First-principles data

Crystal & Space group & Case & Theory & Computed band gap [eV] & measured \\
\hline
I₆K₄Pb & Pbam & +2% uniaxial strain parallel to [001] & PBEsol & 2.94 & - \\
cubic perovskite potassium manganese fluoride & Pm3̄m & spin-unpolarized & r2SCAN & 0.00 & - \\
Ge₃O₈Si & P2/m & - & HSE06@PBE & 4.24 & - \\
lanthanum yttrium oxide & P3m1 & at a pressure of 5 GPa & HSE06@PBE & 5.89 & - \\
CrSBr & Pmmn & -1.6% uniaxial strain along [001] & LDA & 0.00 & unstrained CrSBr (FeOCl-type layered, Pmmn): band gap = 1.54 eV (scanning tunnelling spectroscopy) \\
YInN2 & R-3m & - & HSE03 & 2.60 & - \\
CsS₃Ta & P6₃mc & - & PBEsol & 0.28 & - \\
lanthanum scandate & P3m1 & at a pressure of 4.5 GPa & GW (G0W0 from PBE) & 5.44 & LaScO3 (Pnma) at ambient pressure: band gap = 6.0 eV (onset of optical conductivity) \\